DFT results

Calculations on the neutral V_Cd defect (next to 2 Se and 2 Te) in Cd8SSe2Te5 [Pmm2, No. 25] (supercell size: 32 atoms) with DFT (PBEsol) (remark: doubtful: the moment doesn't fit the electron count, so bands are partly filled on this k-mesh) yield a cell spin magnetic moment of 1.295 μB and a largest local magnetic moment (spin contribution) of 0.204 μB.

Calculations on Co substituting for Ti in TiS3 [P21/m] (25% Co) with HISS yield a calculated widest DOS gap near the Fermi level EF of 0.765 eV, a calculated HOMO-LUMO gap of 0.765 eV, a cell spin magnetic moment of 1 μB and a largest local magnetic moment (spin contribution) of 1.762 μB. When undoped TiS3 (P21/m) is measured, the band gap is 1.0 eV.

Calculations on the Ir-Rh-Cu compound Ir4RhCu2 [Immm, No. 71] with DFT-LDA yield a calculated band gap of 0.00 eV.

With r2SCAN+D4, we obtain for the neutral V_O defect (next to 1 Cd, 2 Mg and 3 Zn) in MgCdZn2O4 (magnesium cadmium zinc oxide) [P2/m, No. 10] (vs. pure elements, 32 atoms/cell) an energy of formation of 4.62 eV.